At the a Pourbaix diagram (r²SCAN, with tabulated energies of ions and oxides) level, ordered W0.875Mo0.125 (R-3m) (pH: 1) shows a ΔG_pbx (pH 1, 0.3 V) of 2.29 eV/atom, a mole fraction of constituent elements other than O and H leached or evolved as gas at 0.3 V, pH 1 of 0.00 % and a volume of oxygen-bearing solid decomposition products relative to the original volume at 0.3 V and pH 1 of 3.3.